DFT results

Calculations on AgGaSeTe (P3m1) with PBE+D3(BJ) yield an average DOS within approximately ±0.4 eV of the Fermi level of 0.524 states/eV per atom.

Calculations on TiPdGe (P-62m) (-3% uniaxial strain along [11-20]) with DFT (PBEsol) yield a lattice constant c of 3.747 Å, a mass density of 8.308 g cm⁻³, a nearest-neighbor distance averaged over all atoms of 2.519 Å, a shortest bond length from Pd to its first coordination sphere of 2.430 Å, a longest Pd bond length in the first coordination shell of 2.514 Å and a strain averaged over the two transverse directions of 1.106 %. Experimentally, unstrained TiPdGe (P-62m) has a = 6.603, c = 3.7 Å (293 K, diffraction).